Simulation summary

Within r²SCAN+rVV10, LuFeNO [P4/mmm] is found to have a total magnetic moment per atom of 1.0 Bohr magnetons per atom.
Within SevenNet-l3i5 (machine-learned potential), ordered In$_{0.4}$Ga$_{0.2}$Al$_{0.4}$Sb [I-4m2] is found to have a V/N of 33 Å³ per atom.
Within HSE12, intermetallic CaPd$_{7}$ [Fm-3m] is found to have a theoretical electronic band gap of 0.0 eV.
La$_{6}$Sn$_{2}$ON [Fm-3m] was studied in BLYP, where its DOS within ~0.4 eV of E$_{F}$ equals 0.922 states/eV per atom and its excess enthalpy over a mechanical mixture of Pm-3m La$_{3}$SnO and Pm-3m La$_{3}$SnN equals -10.98 meV per atom.
Within r2SCAN meta-GGA, intermetallic Au$_{3}$Cu$_{5}$ [Cmmm] ((001) in-plane biaxial strain of -1.2%) is found to have a DOS within ~0.2 eV of E$_{F}$ of 0.299 states/eV per atom, an energy difference ΔE with respect to the unstrained lattice of 1.816 meV per atom and an average in-plane stress (tensile positive) of -1.797 GPa.
Within PET-OMAD-S (machine-learned potential), intermetallic SrPt$_{2}$ZnCd [I-4m2] is found to have a bulk modulus B$_{0}$ of 92 GPa.
the cesium strontium cadmium chloride Cs$_{2}$SrCdCl$_{6}$ [Fm-3m] ((110) in-plane biaxial strain of +0.8%) was studied in DD-PBE0, where its theoretical direct gap E$_{g}$,dir equals 7.393 eV.
cubic boron arsenide [F-43m] was studied in PET-OMat-S (machine-learned potential) (remark: without LO-TO splitting), where its top zone-centre optical mode equals 688 cm-1. Experiment gives BAs (F-43m) a highest zone-centre phonon of 697.7 cm⁻¹ (zinc blende, single crystal, Raman spectroscopy).